Simulation summary

At the SevenNet-l3i5 (machine-learned potential) level, Mg3Zn2S4Te in P1, No. 1 shows an average volume per atom of 23.7 A^3/atom. At the DFT-PBEsol level, RbCl (rubidium chloride) in P63/mmc, No. 194 shows an average volume per atom of 35.0 A^3/atom. In the lab, RbCl (Fm-3m) shows a volume of 35.60 Å³/atom (diffraction). At the vdW-DF3-opt2 level, Na2HfWO6 (sodium hafnium tungsten oxide) in R-3, No. 148 shows an average volume per atom of 12.0 A^3/atom. At the DFT (LDA) level, BaMgAl2Ga in F222 shows an average volume per atom of 23.4 A^3/atom. At the DFT-PBEsol level, BaScSiF in P4/nmm (-1.5% biaxial strain in the (100) plane) shows an average volume per atom of 23.7 A^3/atom. At the DFT (LDA) level, fluorite-type nickel disilicide shows an average volume per atom of 12.7 A^3/atom. Experimentally, NiSi2 (Fm-3m) has a volume of 13.17 Å³/atom (diffraction). At the MACE-MPA-0 (machine-learned potential) level, Mg4ZrAg intermetallic in P4/mmm, No. 123 shows an average volume per atom of 21.0 A^3/atom. At the PET-OMAD-S (machine-learned potential) level, wulfenite (lead molybdenum oxide) (P = 12 GPa) shows an average volume per atom of 12.9 A^3/atom. Measurements on PbMoO4 (I41/a) at ambient pressure find a volume of 14.90 Å³/atom (diffraction). At the r²SCAN-L level, Cs4TlF5 (cesium thallium fluoride) in I4, No. 79 shows an average volume per atom of 25.9 A^3/atom. At the DFT-HSE06 level, YAl2 in P63/mmc shows an average volume per atom of 20.3 A^3/atom. According to SevenNet-l3i5 (machine-learned potential), HfGeO4 in I41/a (-1.2% biaxial strain in the (001) plane) has an average volume per atom of 10.4 A^3/atom. Experimentally, unstrained HfGeO4 (I41/a) has a volume of 10.34 Å³/atom (diffraction). At the DFT-PBEsol level, TiCuAl2 intermetallic in I-4m2, No. 119 shows an average volume per atom of 14.5 A^3/atom.